Computed values

Q: What does r2SCAN meta-GGA give for VCrRh6 (space group Fm-3m)?
A: The bulk modulus B is 256 GPa.

Task: estimate the r2SCAN meta-GGA result for GdHg (space group Pm-3m).
Answer: average volume per atom 26 Å3/atom
When it is measured, the volume is 25.72 Å³/atom (diffraction).

Q: What does r²SCAN+rVV10 give for orthorhombic CsPbCl3 (space group Pnma)?
A: The net magnetization is 0.0 μB/atom.

Q: What does DFT (PBE) give for Sc2MnCo3 (space group R-3m)?
A: The average volume per atom is 14 Å3/atom.

Task: estimate the r2SCAN meta-GGA result for inverse trirutile Cr2WO6.
Answer: average volume per atom 10 Å3/atom
Experimentally, it has a volume of 10.35 Å³/atom (diffraction).

Q: What does r2SCAN meta-GGA give for WCr6Pt (space group Pm-3)?
A: The formation energy per atom is 0.2 eV atom⁻¹.

Q: What does r²SCAN+U, with Eu²⁺ and U = 5 eV give for Eu2PO3N (space group P2_1/m)?
A: The position of the lowest unoccupied 4f level (r2SCAN+U) is 11.2 eV and the energy position of the topmost occupied 4f state from r²SCAN+U is 1.0 eV.

Q: What does r2SCAN meta-GGA give for V2ReRu9 (space group R3m)?
A: The formation energy per atom is -0.1 eV atom⁻¹.

Task: estimate the r²SCAN+U+rVV10 result for MnVI5 (space group P-1).
Answer: calculated E_gap 0.6 eV

Q: What does PET-MAD corrected by r²SCAN give for CaCu (space group P21/m)?
A: The melting enthalpy normalized to the cold crystal's volume is 0.71 kJ/cm³.

Task: estimate the r2SCAN meta-GGA result for MnFeVO4 (space group Imma).
Answer: formation energy per atom -2.1 eV atom⁻¹

Task: estimate the r2SCAN meta-GGA result for NaAc2ReO6 (space group Fm-3m).
Answer: formation energy per atom -2.7 eV atom⁻¹